Simulation summary

Task: estimate the PBEsol result for CsP$_2$Ti$_2$ [I4/mmm] (remark: doubtful: it includes the strain energy of another functional's geometry).
Answer: formation enthalpy -0.8 eV/atom

Task: estimate the WC result for HgS$_3$Se$_2$Zn$_4$ [Cm].
Answer: formation enthalpy -0.6 eV/atom

Q: What does PBE give for ErFe12NdP7 [P-6]?
A: The formation enthalpy is -0.7 eV/atom.

Task: estimate the r²SCAN result for LaZn5 [P6/mmm] (remark: doubtful: it includes the strain energy of another functional's geometry).
Answer: formation enthalpy -0.3 eV/atom
Experimentally, LaZn5 (P6/mmm) has a formation enthalpy of -188 kJ/mol (give or take 0.039, at 298 K, by solution calorimetry in tin).

Task: estimate the PBE+rVV10L result for MoSe$_4$Ti [Imma].
Answer: formation enthalpy -0.7 eV/atom

Q: What does PBEsol give for CCrSiV [R3m]?
A: The formation enthalpy is -0.4 eV/atom.

Q: What does SCAN give for O$_5$SbTa [I4mm] (remark: doubtful: it includes the strain energy of another functional's geometry)?
A: The formation enthalpy is -2.1 eV/atom.

Task: estimate the PBE+D2 result for Nb$_2$O$_5$ [Pbam] (remark: doubtful: it includes the strain energy of another functional's geometry).
Answer: formation enthalpy -2.6 eV/atom
In the lab, Nb2O5 (phase not stated) shows a formation enthalpy of -463.2 kcal/mol (298 K).

Task: estimate the LDA result for S$_4$Se$_4$V$_3$W [P$\bar{6}$m2] (remark: doubtful: it includes the strain energy of another functional's geometry).
Answer: formation enthalpy -0.9 eV/atom

Q: What does rVV10 give for Hg$_4$S$_3$Se [Pm] (remark: doubtful: it includes the strain energy of another functional's geometry)?
A: The formation enthalpy is -0.1 eV/atom.

Task: estimate the r²SCAN result for LiNb4O5F [P4/mmm].
Answer: formation enthalpy -2.5 eV/atom

Task: estimate the PBEsol result for Ag$_2$Ga$_2$ScTa [Pmc2$_1$].
Answer: formation enthalpy -0.2 eV/atom